DFT results

| crystal | symmetry | lab value | method | mean atomic volume [Å^3/atom] |
|---|---|---|---|---|
| ordered Ba1.5Sr0.5NF | R3m, #160 | - | r2SCAN | 22 |
| chromium boride (Cr5B3) | I4/mcm, #140 | volume = 9.91 Å³/atom (diffraction) | r2SCAN | 9 |
| orthorhombic chromium molybdate | - | - | r2SCAN+U | 16 |
| CaAl2O4 | C2 | CaAl2O4 (P21/c): volume = 12.76 Å³/atom (diffraction) | r2SCAN | 13 |
| TaCo4Al3 | I4/mmm | - | r2SCAN | 12 |
| MgZn3O4 | Cm | - | r2SCAN | 12 |
| Sc-Al compound Sc2Al | P6_3/mmc, #194 | - | r2SCAN | 21 |
| thorium thallium carbide (Th3TlC2) | P6_3/mmc, #194 | - | PBEsol | 23 |
| RuIn3 | P42/mnm | - | r2SCAN | 22 |
| zinc blende cadmium telluride | F-43m, #216 | volume = 34.01 Å³/atom (diffraction) | r2SCAN+rVV10 | 35 |
| potassium magnesium fluoride (K2Mg3F8) | C2/m, #12 | - | r2SCAN | 15 |
| barium niobium oxide (BaNb7O9) | P4/mmm, #123 | volume = 12.86 Å³/atom (diffraction) | r2SCAN | 13 |